DFT results

compound & space group & theory & theoretical bandgap energy [eV] & lab value \\
\hline
tetragonal GaRe & P4/nmm & DFT (PBE) & 0.0 & - \\
tetragonal VNa2KO4 & I-42m & DFT (PBEsol) & 3.9 & - \\
monoclinic NaC2O2 & P21/c & HSE06 hybrid DFT & 4.1 & - \\
Ti3N4 & C2/c & r2SCAN meta-GGA & 0.4 & Ti3N4 (phase not stated): optical gap = 0.93 eV \\
trigonal PbLiIO6 & P312 & HSE06 hybrid DFT & 3.0 & - \\
hexagonal ZnTlCl3 & P63/mmc & HSE06 hybrid DFT & 4.6 & - \\
rhombohedral Ag3SBr & R-3c & HSE06 hybrid DFT & 1.7 & Ag3SBr (cubic anti-perovskite, Pm-3m): band gap = 0.97 eV (film, photothermal deflection spectroscopy) \\
cubic SnPtLi2 & F-43m & DFT (PBE) & 0.0 & - \\